Simulation summary

Calculations on hexagonal Mo₃SnS₈ (molybdenum tin sulfide) (P-6m2) with PBE+D3(BJ) yield an elastic modulus C44 of 11.37 GPa.
Calculations on trigonal elemental selenium (P3₁21) with LDA yield a cell volume per atom of 23 Å³/atom. Experimentally, Se (P3121) has a volume of 27.10 Å³/atom (diffraction).
Calculations on hexagonal KHgAs (potassium mercury arsenide) (P6₃mc) (same cell size and shape as KSnAs) with PBE (remark: doubtful) yield a density of states within about 0.2 eV of the Fermi energy of 0.447 states/eV per atom.
Calculations on trigonal trigermanium tetranitride (P31c) (+1% [0001] uniaxial strain) with PBE yield a strain energy per atom of 0.991 meV per atom and a σ (uniaxial, tension positive) of 2.587 GPa.
With RPBE+D3, we obtain for monoclinic BiNa₂SbO₄ (C2) (C2 atomic arrangement with 67% mixed pairs) (remark: doubtful: it includes the strain energy of another functional's geometry) a formation energy of -1.4 eV/atom.
With PBE, we obtain for cristobalite-like germanium(IV) selenide (I-42d) (-2.4% [100] uniaxial strain) a CBM effective mass of 0.72 m₀.
Calculations on monoclinic Ga₃P₂As (Cc) with PBE yield an energy difference ΔE with respect to the Cm ordered configuration of -2.260 meV per atom.
With RPBE, we obtain for monoclinic VHfN₂F₂ (Pm) (applied [100]–[010] shear of +1.5%) a density of states within about 0.2 eV of the Fermi energy of 0.384 states/eV per atom, an electron spin polarization in an energy window around EF of 100 % and a largest single-site spin moment (m_max) of 1.049 μB.
Calculations on tetragonal Sr₂TiSnO₆ (strontium titanium tin oxide) (I4/m) with HSE06 yield a calculated E_gap of 4.5 eV.
With GFN1-xTB (tight binding), we obtain for zincblende gallium monoarsenide (under biaxial strain of -2% in the (110) plane) a softest optical mode frequency at q = 0 (negative if unstable) of 216.6 1/cm.
Calculations on tetragonal ScInAl₂N₄ (scandium indium aluminum nitride) (P4/mmm) with PBE (remark: doubtful) yield a harmonic average of the effective mass of holes over crystal directions of 0.473 m₀.
With rSCAN, we obtain for rhombohedral BaLa₂FeO₆ (barium lanthanum iron oxide) (R-3) a largest single-site spin moment (m_max) of 3.411 μB.
Calculations on trigonal Mg₃CdZn₂Se₆ (magnesium cadmium zinc selenide) (P3m1) with PBEsol (remark: doubtful) yield a mean high-frequency relative permittivity of 6.037 and a direction-averaged n(0) of 2.457.
Calculations on monoclinic GeSn₂N₄ (P2₁/m) with PBEsol yield a CBM effective mass of 0.13 m₀.
With PBE+D3(BJ), we obtain for Sc4Se3Te3 (Cm) a mean distance between the Sc site and its first-shell neighbors of 2.808 Å.
With PET-MAD-S 1.6+D3(BJ) (machine-learned potential), we obtain for monoclinic HfTiF₈ (hafnium titanium fluoride) (P2) a Voigt–Reuss–Hill shear modulus of 10.16 GPa and an aggregate Young's modulus Y (VRH) of 24.94 GPa.